HISS gives TlCaNaGe [F4̄3m, no. 216] (remark: doubtful: the gap is so narrow that the bands may be crossed or inverted) a theoretical smallest direct gap of 0.177 eV.

HSE06+D3(BJ) gives C₁₇H₁₃F₃O₅S [P1̄, no. 2] (external pressure of 0.5 GPa) (remark: doubtful: the cell isn't fully relaxed) a theoretical smallest direct gap of 2.589 eV.

HSEsol predicts that LuF₃ [P6₃/m, no. 176] has a theoretical smallest direct gap of 10.61 eV.

As measured, AgAlSe2 (I-42d) has a band gap of 2.7 eV (powder, diffuse reflectance). DFT-HSE06 predicts that AgAlSe2 [Ibam] (remark: doubtful: it relaxed to a cell whose proportions differ from the given one's by over 8%) has a theoretical smallest direct gap of 2.952 eV and a hole mass (harmonic mean over directions) of 1.523 m_e.

DFT-HSE06 predicts that SnPb₇S₆Se₂ [P2/m, no. 10] (biaxially strained by -1.5% in the (100) plane) has a theoretical smallest direct gap of 0.365 eV, an energy relative to the unstrained cell of 4.370 meV/atom and a mean in-plane stress, positive in tension of -1.698 GPa.

HSE06@PBE gives ordered Sn₀.₇₅Ge₀.₂₅O₂ [Pmmm, no. 47] (biaxially strained by +1% in the (010) plane) a theoretical smallest direct gap of 2.413 eV.

DFT-HSE06 predicts that ZrS₂ [Fd3̄m, no. 227] has a theoretical smallest direct gap of 1.264 eV.

r²SCAN+D3(BJ) predicts that GeSSe [Ima2, no. 46] (lattice parameters set to SiSSe values) has a theoretical smallest direct gap of 1.792 eV.

DFT-HSE06 predicts that ordered In₀.₂Ga₀.₈P₀.₄As₀.₆ [Imm2, no. 44] has a theoretical smallest direct gap of 1.368 eV.

Experiment gives unstrained Cd0.5Zn0.5Se (alloy, F-43m) a band gap of 2.1 eV (experimental value quoted from Adachi's 2009 compilation). DFT-HSE06 gives ordered Cd₀.₅Zn₀.₅Se [P3m1, no. 156] (biaxially strained by -1.2% in the (0001) plane) a theoretical smallest direct gap of 1.454 eV.

HSE06+D3(BJ) gives S₂As₂O₉ [P2₁/c, no. 14] (external pressure of 1 GPa) a theoretical smallest direct gap of 6.127 eV.

Hartree-Fock predicts that ordered Sn₀.₅Ge₀.₅Se₀.₅Te₀.₅ [R3m, no. 160] (biaxially strained by +1% in the (101̄0) plane) has a theoretical smallest direct gap of 4.807 eV.

GW (G0W0@PBE) gives Ba2LaTaO6 [R-3] a theoretical smallest direct gap of 5.180 eV.

B3LYP predicts that inverse spinel TiMg₂O₄ [Imma, no. 74] (biaxially strained by +3% in the (001) plane) has a theoretical smallest direct gap of 4.572 eV.

evGW0@r²SCAN predicts that AlAuBaF₆ [P312, no. 149] (external pressure of 1.5 GPa) has a theoretical smallest direct gap of 5.330 eV.

HSE06+D3 predicts that C₁₀H₆Cl₂N₂S₂ [P1̄, no. 2] (external pressure of 4 GPa) has a theoretical smallest direct gap of 3.182 eV and a hole mass (harmonic mean over directions) of 3.355 m_e.

DD-RSH-CAM predicts that Cu2ZnCdGa2S6 [P1] (+1.2% biaxial strain in the (001) plane) has a theoretical smallest direct gap of 2.192 eV.

In the lab, BiSI (Pnma) shows a smallest direct gap of 1.63 eV (room-temperature photoluminescence peak). DFT (LDA) predicts that demicheleite-(I) (BiSI) has a theoretical smallest direct gap of 1.641 eV.

PBE0 gives ordered InP₀.₈Sb₀.₂ [I4̄m2, no. 119] ([001] axis strained uniaxially by +0.75%) a theoretical smallest direct gap of 1.263 eV.

DFT-r2SCAN predicts that PtSrBr₆ [R3̄m, no. 166] has a theoretical smallest direct gap of 1.226 eV.

HSE12s gives SrMg2PbTe4 [P2/m] a theoretical smallest direct gap of 1.835 eV.

As measured, unstrained BeO (P63mc) has a band gap of 10.6 eV. GW (G0W0@PBEsol) gives BeO [P42/mnm] (+0.5% biaxial strain in the (001) plane) a theoretical smallest direct gap of 9.884 eV.

HSE06+D3 gives C₂₆H₈Br₂F₁₄N₂O₄ [P1̄, no. 2] (external pressure of 1 GPa) a theoretical smallest direct gap of 2.514 eV.

DFT-HSE06 predicts that CdCu₂SiTe₄ [Ama2, no. 40] (+2.25% [100]/[010] shear strain) has a theoretical smallest direct gap of 1.237 eV, a hole mass (harmonic mean over directions) of 0.259 m_e, an energy relative to the unstrained cell of 0.688 meV/atom and a shear stress of 0.345 GPa.